DFT results

NiSi2 in Fm-3m, +0.75% biaxial strain in the (001) plane | LDA | min. optical phonon freq. at Γ (imag. as negative): 309.9 cm^-1
Ni2AsBr in P-4m2 | PBEsol | unit cell dimension a: 3.265 Å | lattice parameter c: 6.690 Å | theoretical density: 6.337 g/cm3 | average nearest-neighbour interatomic distance: 2.299 Å | d<sub>min</sub>(Ni–first shell): 2.260 Å | longest Ni–neighbour distance in the first coordination sphere: 2.417 Å
InYTe<sub>3</sub> in Cc, No. 9 | PBE | effective mass of electrons: 0.52 mₑ
BaSrHfZrO<sub>6</sub> in Pmmm, No. 47 | r2SCAN (remark: doubtful: it includes the strain energy of another functional's geometry) | formation energy: -3.68 eV atom⁻¹
BaSnP<sub>2</sub>O<sub>8</sub> in C2/m, No. 12 | PBEsol | mean atomic volume: 14.2 Å^3/atom [lab value: volume 14.13 Å³/atom (293 K, diffraction)]
GaAl<sub>2</sub>BN<sub>4</sub> in P3m1, No. 156 | PET-OMAD-S (machine-learned potential) | G<sub>Hill</sub>: 92.75 GPa | VRH-averaged elastic modulus E: 243.0 GPa | second-order elastic constant C<sub>11</sub>: 321.7 GPa | second-order elastic constant C<sub>12</sub>: 190.9 GPa | second-order elastic constant C<sub>13</sub>: 100.7 GPa | second-order elastic constant C<sub>33</sub>: 499.6 GPa
PbCdS<sub>2</sub> in P4/mmm, No. 123 | r2SCAN | mean atomic volume: 23.5 Å^3/atom
Cd<sub>3</sub>S<sub>2</sub>Se in P3m1, No. 156 | PW91 | formation energy: -0.64 eV atom⁻¹
cubic perovskite AlBiO3 in Pm-3m | PBE | calculated band gap: 1.53 eV
Al3B5As8 in Pm, at 6 GPa | PBE+D3(BJ) | mean atomic volume: 15.1 Å^3/atom
Sn<sub>2</sub>GeSiO<sub>8</sub> in I-4, No. 82 | PBEsol | formation energy: -1.90 eV atom⁻¹
MoSeTe, sheet, +2.4% biaxial strain in its plane | Stillinger-Weber (force field) | strain energy: 13.59 meV/atom | mean in-plane stress (σ<sub>xx</sub> + σ<sub>yy</sub>)/2 (negative in compression): 2.522 N/m